First-principles data

Q: What does hybrid DFT (HSE06) give for Ga2B4As3Sb3 [P3m1] (+2% biaxial strain in the (0001) plane)?
A: The calculated direct band gap is 0.698 eV, the strain energy is 10.40 meV atom⁻¹ and the mean biaxial stress (tension positive) is 4.274 GPa.

Task: estimate the hybrid DFT (HSE06) result for CsBaF3 [R3c].
Answer: calculated direct band gap 7.604 eV

Q: What does SCAN give for lithium aluminum diselenide [R-3m]?
A: The calculated direct band gap is 2.555 eV.
In experiments on LiAlSe2 (Pna21), the band gap is 3.6 eV (powder, optical band gap).

Task: estimate the DD-RSH-CAM result for InGaB2N4 [Amm2] (+1.2% uniaxial strain along [010]).
Answer: calculated direct band gap 3.508 eV